Calculated properties

Task: estimate the PBEsol result for orthorhombic GeSi₄C [Imm2, No. 44].
Answer: volume 16.7 Å³/atom

Q: What does PBEsol give for a two-dimensional crystal of W₂MoS₃Se₃ (remark: doubtful)?
A: The EA is 3.62 eV.

Task: estimate the rev-vdW-DF2 result for BP [P63/mmc] (at 3 GPa).
Answer: bulk elastic modulus 93 GPa
Experimentally, BP (zincblende, F-43m) at ambient pressure has a bulk modulus of 170 GPa.

Task: estimate the PBE result for PdNi3 [Cmmm] (+1% uniaxial strain along [001]).
Answer: distance from nickel to the furthest atom in its first coordination sphere 2.646 Å and mean ε_trans -0.323 %

Task: estimate the PBEsol result for Co2PdNi2 [R-3m] (at 10 GPa).
Answer: electronic density of states near the Fermi level (within about 0.2 eV) 1.158 states/eV per atom, near-EF spin polarization -71.98 % and largest local magnetic moment (spin contribution) 1.817 Bohr magnetons

Task: estimate the SevenNet-l3i5 (machine-learned potential) result for hexagonal molybdenum monophosphide [P6₃/mmc, No. 194] (+1% (0001) biaxial strain).
Answer: volume 14.6 Å³/atom
In experiments on unstrained MoP (P-6m2), the volume is 14.35 Å³/atom (diffraction).

Q: What does PBEsol give for orthorhombic ordered Si₀.₅Ge₀.₅ [Imm2, No. 44] (-1.5% (100) biaxial strain) (remark: without LO-TO splitting)?
A: The top zone-centre optical mode is 498 cm-1.
Measurements on Si0.5Ge0.5 (diamond-type random alloy, Fd-3m) find a highest zone-centre phonon of 490 cm⁻¹ (film, 300 K, Raman scattering).

Task: estimate the PET-OMAD-S (machine-learned potential) result for trigonal Ga₂AlBi₃ [P-3m1, No. 164].
Answer: ΔEf 0.13 eV atom⁻¹

Q: What does r2SCAN give for tetragonal ordered Ca₀.₅Sr₀.₅O₂ [I422, No. 97] (+1.5% uniaxial deformation along [001])?
A: The E_strain is 1.966 meV/atom and the uniaxial stress (tension positive) is 3.322 GPa.

Q: What does HSE06@PBE give for tetragonal PbSiO₄ [I-4, No. 82]?
A: The theoretical direct band gap is 3.946 eV.

Task: estimate the PBE result for a two-dimensional crystal of ordered ZrS₀.₅Se₁.₅ (remark: doubtful).
Answer: me* 0.41 mₑ

Task: estimate the MACE-MPA-0 (machine-learned potential) result for trigonal ordered Hf₁.₅Ti₁.₅C₂ [P3m1, No. 156].
Answer: softest optical mode frequency at q = 0 (negative if unstable) -35.80 cm-1